Computed values

Compound  Space group  System  lab value  Theory  Remark  Result
scheelite-type CaMoO4  I41/a  -  band gap 3.79 eV (tetragonal scheelite, powder, UV-vis diffuse reflectance)  DFT-r2SCAN  -  calculated VBM–CBM gap 3.8 eV
Lu₅Si₃C(11-22) surface  P6₃/mcm  -  -  DFT-r2SCAN  -  surface energy σ 1.4 J/m2
Sn₃GeO₈  Immm  substitutional Mn on the Ge site (Mn_Ge)  -  the study of a defect (r²SCAN, against HSE06's band edges)  -  ΔHf of the defect at EF = E_VBM + Eg/2 in its most favorable growth limit 0.09 eV; defect formation energy at mid-gap on the lowest-energy site under the most favorable growth conditions 0.09 eV
Rh2AlGe2  P-3m1  -  -  r²SCAN with the RPA's correction  -  RPA-corrected average energy of a set of vacancies 1.41 eV
HfTiO₄  P2/c  ISPIN = 1  HfTiO4 (orthorhombic alpha-PbO2 type, disordered, Pbcn): formation enthalpy -2034 kJ/mol (powder, 298 K, oxide-melt solution calorimetry with tabulated oxide enthalpies)  r²SCAN+U  -  E_f -3.6 eV atom⁻¹
CdSn₂As₂(01-15) surface  R-3m  -  -  RPBE  relaxed again to a volume 9% larger than its try's  *CO adsorption energy ΔE from RPBE -0.01 eV; *COOH adsorption energy ΔE from RPBE 0.08 eV; DFT-RPBE adsorption energy of CO relative to that of COOH -0.09 eV
MgCd₄S₅  I-4  -  -  r²SCAN+rVV10  -  cell volume per atom 24 Å³/atom
wurtz-stannite Cu₂MgSiS₄  -  Cu antisite on the Mg site (Cu_Mg)  -  r²SCAN, against HSE06's band edges  -  acceptor transition level relative to the valence band maximum 0.18 eV; deepest defect level measured from the nearest band edge 0.18 eV